First-principles data

Task: estimate the PBEsol result for HfRuIrAl intermetallic (F-43m, no. 216) (+2% uniaxial strain along [111]).
Answer: volume 15.2 Å³ per atom

Task: estimate the AM05 result for Rb₂Pd₃Se₄ (rubidium palladium selenide) (Fmmm, no. 69) (remark: doubtful).
Answer: hole mass (harmonic mean over directions) 1.701 m_e

Q: What does HSE06 give for CsKTl2Pb2 (P4mm)?
A: The energy of formation is -0.16 eV per atom.

Task: estimate the PBEsol result for ordered GeTe₀.₂₅Se₀.₇₅ (R3m, no. 160).
Answer: bulk modulus 44 GPa
Experimentally, GeTe0.25Se0.75 (alloy, P63mc) has a bulk modulus of 20 GPa (synchrotron powder XRD in a diamond anvil cell).

Q: What does HSE06+D3(BJ) give for Sn₂GeSSe₅ (P3m1, no. 156) (+3.6% shear strain between [11-20] and [1-100])?
A: The theoretical smallest direct gap is 0.975 eV, the energy relative to the unstrained cell is 3.799 meV/atom and the shear stress is 1.462 GPa.

Task: estimate the HSE06 result for Cd3Zn2Se2Te3 (R3m) (+1.5% biaxial strain in the (0001) plane) (remark: without LO-TO splitting).
Answer: top optical phonon 215 cm⁻¹

Q: What does PBEsol give for TiAgNiAl intermetallic (F-43m, no. 216)?
A: The energy of formation is -0.31 eV per atom.

Task: estimate the optPBE-vdW result for AlTe (aluminum telluride) (Fmm2, no. 42).
Answer: volume 33.1 Å³ per atom

Task: estimate the HSE06 result for Al₅As₂Bi₃ (R3m, no. 160) (on the lattice of Al5As2Sb3).
Answer: theoretical smallest direct gap 0.566 eV

Q: What does DD-r2SCANH give for ordered Cd₀.₇₅Hg₀.₂₅Se (R3m, no. 160) (on the lattice of Cd3HgS4)?
A: The theoretical band gap is 1.34 eV.

Q: What does PBEsol give for AgLiHgSiTe₄ (I-4, no. 82)?
A: The elastic constant C13 is 30.66 GPa, the elastic constant C33 is 46.16 GPa, the elastic constant C44 is 14.59 GPa, the Poisson's ratio (Hill average) is 0.346, the longitudinal speed of sound in a polycrystal is 3.018 km/s and the transverse speed of sound in a polycrystal is 1.465 km/s.

Q: What does PET-OMAD-S (machine-learned potential) give for Au₂Al₂S₂TeSe (P1, no. 1)?
A: The energy of formation is -0.49 eV per atom.

Task: estimate the r2SCAN result for beta-Ga2O3 (C2/m) (+1.2% biaxial strain in the (100) plane) (remark: without LO-TO splitting).
Answer: top optical phonon 749 cm⁻¹
As measured, unstrained Ga2O3 (monoclinic beta, C2/m) has a highest zone-centre phonon of 766.7 cm⁻¹ (single crystal, 300 K, Raman scattering).

Task: estimate the PBEsol+SOC result for AcSBr (P4/nmm, no. 129).
Answer: theoretical band gap 3.08 eV

Task: estimate the PET-MAD-S 1.6 (machine-learned potential) result for NaCd₂InS₄ (sodium cadmium indium sulfide) (I-42m, no. 121).
Answer: volume 25.9 Å³ per atom

Q: What does PET-OMAD-S (machine-learned potential) give for Au₃Ge (gold germanide) (Pm-3m, no. 221)?
A: The lowest optical phonon at the zone centre (negative if imaginary) is 29.75 cm⁻¹.